optB88-vdW predicts that Sr2CN2F2 (P-3m1) (under uniaxial strain of +1% in the [1-100] direction, other dimensions fixed) (remark: without LO-TO splitting) has a highest-frequency Γ mode without LO–TO splitting of 2064 cm^-1.
optB88-vdW predicts that Y3Cu2PdIn3 (P-62m) has an average volume per atom of 21.5 Å³/atom.
r²SCAN gives Ga3PAs2 (P63mc) a formation energy of -0.46 eV per atom.
EAM (force field) gives PtAgCu3 (R3m) (at the lattice parameters of NiAgCu3) a lowest ω_opt(Γ) (< 0 if imaginary) of 50.05 cm^-1.
r²SCAN gives LaPtGe2Al (I4mm) (at the lattice parameters of LaPtGe2Si) (remark: without LO-TO splitting) a highest-frequency Γ mode without LO–TO splitting of 364 cm^-1.
r²SCAN predicts that Ba2Ag2CoO2Se2 (I4/mmm) (remark: doubtful: it relaxed to a cell whose proportions differ from the given one's by over 8%) has a lowest ω_opt(Γ) (< 0 if imaginary) of 49.10 cm^-1.
r²SCAN-L gives Hf8Rh2AgAu (I4/mmm) (biaxially strained by -1% in the (110) plane) an average DOS within approximately ±0.4 eV of the Fermi level of 0.604 states/eV per atom, a ΔE vs. the undeformed cell of 3.080 meV/atom and a half-trace of the in-plane stress tensor (compression negative) of -2.221 GPa.
PET-MAD-S 1.6 (machine-learned potential) gives MgCdHgS3 (Imm2) an average volume per atom of 24.7 Å³/atom.
WC predicts that rutile GeO2 (uniaxial strain ∥ [110]: +2%) has a calculated smallest direct gap of 1.625 eV. In the lab, unstrained GeO2 (rutile, P42/mnm) shows a band gap of 4.68 eV.
PBEsol predicts that SrMoF6 (C2/m) has a unit cell dimension a of 6.809 angstrom, a unit cell dimension b of 6.580 angstrom, a c-axis lattice parameter of 5.440 angstrom, a density of 4.298 g/cm3, an average distance from each atom to its closest neighbor of 2.015 angstrom and a lattice angle β of the conventional cell of 109.4 deg.
PBEsol gives TiIrGe (F-43m) an average volume per atom of 17.1 Å³/atom.
SG4 gives Ca4AuGa (P4/mmm) an average volume per atom of 29.1 Å³/atom.
r²SCAN predicts that ZnSiGeO5 (C2/c) has a maximum zone-centre phonon frequency ω_max of the modelled cell of 931.0 cm^-1.
AM05 gives In2AlN3 (P3m1) (-0.5% uniaxial strain along [0001]) an average volume per atom of 13.7 Å³/atom.
PET-OMAD-S (machine-learned potential) predicts that ordered In0.5Ga0.5N (P3m1) (uniaxial strain ∥ [0001]: -2%) has an average volume per atom of 13.3 Å³/atom.
PBEsol predicts that PtAu2In (I-4m2) has a bulk modulus B of 172 GPa.
LDA gives GaVO4 (Cmcm) a long-wavelength index of refraction (isotropic average) of 2.116.
r²SCAN predicts that Ni2CuIn (P4/mmm) has a formation energy of -0.06 eV per atom.
PBEsol gives CaSnTe2 (P4/mmm) (remark: doubtful: the gap is so narrow that the bands may be inverted) a me* of 0.08 m₀.
SOGGA11 gives RbMgH2F (P4/mmm) (+1.5% uniaxial strain along [110]) an ε(0) of 18.3.
HSE06 predicts that In3AlP3Sb (Pmm2) (on the lattice of In3AlAs3Sb) has a lowest ω_opt(Γ) (< 0 if imaginary) of 65.50 cm^-1.
rigid-ion Morse (force field) gives thortveitite-type Sc2Si2O7 (biaxially strained by -2.4% in the (001) plane) an average volume per atom of 11.4 Å³/atom. As measured, unstrained Sc2Si2O7 (C2/m) has a volume of 11.47 Å³/atom (diffraction).
HSE06 gives BaPbF6 (R-3) a calculated band gap Eg of 5.35 eV.
PET-MAD-S 1.6 (machine-learned potential) predicts that FrCsPb2F6 (Fm-3m) (biaxially strained by -0.8% in the (111) plane) has an average volume per atom of 22.5 Å³/atom.